DFT results

Formula & Space group & System & measured & Functional & Remark & Result \\
\hline
AlRuLa & Pnma & (101) slab & - & RPBE & on (101), next to La and Ru & activation barrier Ea for dissociating gaseous N2 on the surface, calculated with the RPBE functional 1.02 eV; dissociation barrier of adsorbed N2 (RPBE) 1.75 eV; transition-state energy ETS for dissociative adsorption of N2 with the RPBE functional 1.02 eV \\
AlPd5Te2 & I4/mmm & - & - & r2SCAN & - & ρ 8.87 g cm⁻³; formation energy ΔEcp relative to the most competing phases 190 meV per atom; atomization energy per atom 3.95 eV per atom; N(EF) 0.52 per eV per atom \\
ThAlY3Ge3O14 & R-3m & (21-31) slab & - & r2SCAN & - & surface formation energy 1.24 J/m² \\
Ta3Ru2O10 & P4_2/mnm & (110) slab & - & r2SCAN & - & surface formation energy 1.17 J/m² \\
Al2GaN3 & P6_1 & - & - & r2SCAN & - & V/N 10.7 Å³/atom \\
Y2Ca9O12 & C2/m & - & - & HSE06 & - & ε_inf 3.32; frequency of the lowest-lying optic mode at the zone centre 96 cm-1; ω_max(Γ) with LO–TO splitting 586 cm-1 \\
iron(III) tantalate & I4_1md & - & - & r²SCAN+U & - & computed electronic band gap 2.52 eV \\
WTl2O6 & P321 & - & - & r²SCAN+U & - & incompressibility 126 GPa \\
CrBi4GdGe6Te15 & P3 & - & - & r²SCAN+rVV10 & - & enthalpy of formation -0.27 eV per atom \\
AuYO2 & R-3m & - & - & HSE06 with spin-orbit coupling where it matters, at 300 K & - & n-type DOS effective mass md* at the HSE06 level 1.05 m₀ \\
zinc thiogallate & Pnma & - & - & HSE06+D3 & - & V/N 20.7 Å³/atom \\
Hf2Cs2CP2 & I4/mmm & - & - & r²SCAN+rVV10 & - & V/N 25.6 Å³/atom \\
PdSe2 & Pa-3 & - & - & r2SCAN & - & enthalpy of formation -0.28 eV per atom \\
AgRbTe & P2_13 & - & - & PBEsol & - & total magnetic moment per atom 0.00 μ_B/atom \\
Zn12Mg12Tl2Te13Se13 & P1 & - & - & HSEsol & - & formation energy ΔEcp relative to the most competing phases 67 meV per atom \\
M'-thulium tantalate & - & - & - & HSE06 & 4f levels left out & computed Eg^dir 6.12 eV \\
sodium orthotantalate & Pmn2_1 & - & - & r2SCAN & - & V/N 15.6 Å³/atom \\
Heusler GaFeCo2 & - & - & formation enthalpy -103.2 kJ/mol, or -0.2674 eV/atom (powder, 298 K, high-temperature direct synthesis calorimetry) & r2SCAN & - & enthalpy of formation -0.25 eV per atom \\
TaTiLaO6 & P312 & - & - & r2SCAN & - & total magnetic moment per atom 0.00 μ_B/atom \\
Zr21Y16N40 & R-3m & - & - & PBEsol & - & ρ 6.39 g cm⁻³; formation energy ΔEcp relative to the most competing phases 38 meV per atom; N(EF) 0.16 per eV per atom \\
trigonal dititanium carbide & R-3m & - & - & r2SCAN & - & total magnetic moment per atom 0.00 μ_B/atom \\
Ta2InS4 & Pmm2 & - & - & r2SCAN & - & ρ 6.51 g cm⁻³; formation energy ΔEcp relative to the most competing phases 18 meV per atom; atomization energy per atom 5.39 eV per atom; N(EF) 0.36 per eV per atom \\
9R-silicon carbide & - & - & - & a calculation of effective masses (r²SCAN on HSE06's structure, without spin-orbit coupling) & - & energy separation between the highest and second-highest valence bands at the VBM k-point 0.00 eV \\
CuMoO4-III & P-1 & (001) surface & - & r²SCAN+U+rVV10 & - & surface formation energy 0.65 J/m² \\